Calculated properties

Formula & Space group & System & Functional & Remark & Result & observed \\
\hline
Y$_2$ZnO$_4$ & R3m, no. 160 & -1.5% biaxial strain in the (11-20) plane & PET-OMat-S (machine-learned potential) & - & volume 15 Å³ per atom & - \\
Zn3SSeTe & P3m1 & - & rev-vdW-DF2 & doubtful: the gap is so narrow that the bands may be inverted & electron effective mass 0.09 electron masses & - \\
HfZrO$_4$ & I$\bar{4}$m2, no. 119 & +3% shear strain between [110] and [001] & vdW-DF-cx & - & energy relative to the unstrained cell 0.847 meV/atom; shear stress 0.642 GPa & - \\
tetragonal BaTiO$_3$ & - & +1.6% uniaxial strain along [001], other dimensions held & GGA-PBE & without LO-TO splitting & highest zone-center phonon 595 cm⁻¹ & unstrained BaTiO3 (P4mm): highest zone-centre phonon = 515 cm⁻¹ (single crystal, Raman) \\
L12 Pt$_3$Al & - & - & LAK & - & density of states within about 0.2 eV of the Fermi level 0.681 states/eV per atom; mean Fermi velocity 3.884 10⁵ m/s & - \\
Ti$_2$MoPtSi$_4$ & Pm, no. 6 & +3% biaxial strain in the (001) plane & WC & - & theoretical band gap 0.0 eV & - \\
BaLaTi$_2$O$_6$ & Fm$\bar{3}$m, no. 225 & - & DFT-LDA & without LO-TO splitting & highest zone-center phonon 767 cm⁻¹ & - \\
Pd$_2$PtCo$_3$O$_6$ & C2/m, no. 12 & +0.75% biaxial strain in the (010) plane & GGA-PBEsol & - & lattice constant a 11.97 Å; lattice constant b 2.790 Å; lattice constant c 8.842 Å; density 9.264 g/cm³; mean distance to the nearest neighbour 1.915 Å; shortest distance from Co to its first shell of neighbours 1.884 Å & - \\
hcp Hf & P6$_3$/mmc, no. 194 & +2% uniaxial strain along [11-20] & r2SCAN meta-GGA & - & mean transverse strain -0.549 % & - \\
Al$_2$AsSb & R3m, no. 160 & +2% uniaxial strain along [11-20] & GGA-PBEsol & without LO-TO splitting & highest zone-center phonon 353 cm⁻¹ & - \\
Li$_3$Ag & Fm$\bar{3}$m, no. 225 & +1.6% biaxial strain in the (001) plane & MACE-MPA-0 (machine-learned potential) & - & energy relative to the unstrained cell 0.190 meV/atom; mean in-plane stress, positive in tension 0.137 GPa & - \\
NiPd & R-3m & - & LDA (VWN) & - & magnetic moment 0.5 μB per atom & - \\
SnSi7 & Cm & - & HSE06@PBE & doubtful: the step to a band edge, which was taken from another method's bands, may not hold here & theoretical smallest direct gap 0.901 eV & - \\
Ta$_2$O$_5$ & Pmmn, no. 59 & -0.75% uniaxial strain along [010] & HSE06@PBE & - & theoretical band gap 4.2 eV & unstrained Ta2O5 (phase not stated): band gap = 3.9 eV \\
CaOsO$_3$ & I4/mcm, no. 140 & - & GGA-PBE & - & volume 12 Å³ per atom & - \\
NaLiS$_2$ & P3m1, no. 156 & - & GGA-PBEsol & - & hole mass (harmonic mean over directions) 1.417 m_e & - \\
Al2SeTe2 & R-3m & - & PBE+D3(BJ) & - & volume 25 Å³ per atom & - \\
In$_2$GaAlAs$_4$ & P3m1, no. 156 & - & HSE06 hybrid DFT & - & theoretical band gap 0.7 eV & - \\
InGa$_5$P$_3$As$_3$ & Pm, no. 6 & - & GGA-PBEsol & - & shortest distance from Ga to its first shell of neighbours 2.326 Å; longest distance from Ga to its first shell of neighbours 2.476 Å & - \\
Ag$_5$InSn$_2$ & Pmm2, no. 25 & - & r2SCAN meta-GGA & - & volume 20 Å³ per atom & - \\
Ti2Hf3Nb2C7 & Imm2 & - & MACE-MPA-0 (machine-learned potential) & - & shear modulus (Hill average) 191.2 GPa; Young's modulus (Hill average) 465.2 GPa; Poisson's ratio (Hill average) 0.216; longitudinal speed of sound in a polycrystal 7.573 km/s; transverse speed of sound in a polycrystal 4.557 km/s; elastic Debye temperature 662.7 K & - \\
InGa2As2Sb & P3m1 & +4.5% biaxial strain in the (0001) plane & MACE-MPA-0 (machine-learned potential) & - & energy relative to the unstrained cell 34.48 meV/atom; mean in-plane stress, positive in tension 4.164 GPa & - \\
VMoN$_2$ & P$\bar{6}$m2, no. 187 & - & PET-OMat-S (machine-learned potential) & - & volume 9 Å³ per atom & - \\
CuPt-ordered Ga$_2$PAs & - & +2% biaxial strain in the (0001) plane, other dimensions held & GFN1-xTB (tight binding) & - & energy relative to the unstrained cell 8.279 meV/atom; mean in-plane stress, positive in tension 2.750 GPa & - \\